First-principles data

Q: What does r2SCAN give for La₂Pd₃Sb in P6₃/mmc, #194?
A: The volume is 24.2 Å³ per atom.

Q: What does r2SCAN give for HfZr₅Zn₆ in Cmmm, #65?
A: The volume is 18.2 Å³ per atom.

Q: What does r2SCAN+rVV10 give for PbMgCdCl6 in P-31c?
A: The volume is 25.8 Å³ per atom.

Q: What does r2SCAN+U give for Rb2UI2Br4 in C2/m?
A: The volume is 41.4 Å³ per atom.

Task: estimate the r2SCAN result for Ba2Mg3In4Al in P-4m2.
Answer: volume 28.7 Å³ per atom

Task: estimate the r2SCAN result for Fe₄CoNi in C2/m, #12.
Answer: volume 11.6 Å³ per atom

Q: What does r2SCAN give for Mo₁₅Se₁₉ in R3̄c, #167?
A: The volume is 23.4 Å³ per atom.
Experiment gives it a volume of 22.53 Å³/atom (diffraction).

Task: estimate the r2SCAN result for SrMg₂Rh in Cmcm, #63.
Answer: volume 24.5 Å³ per atom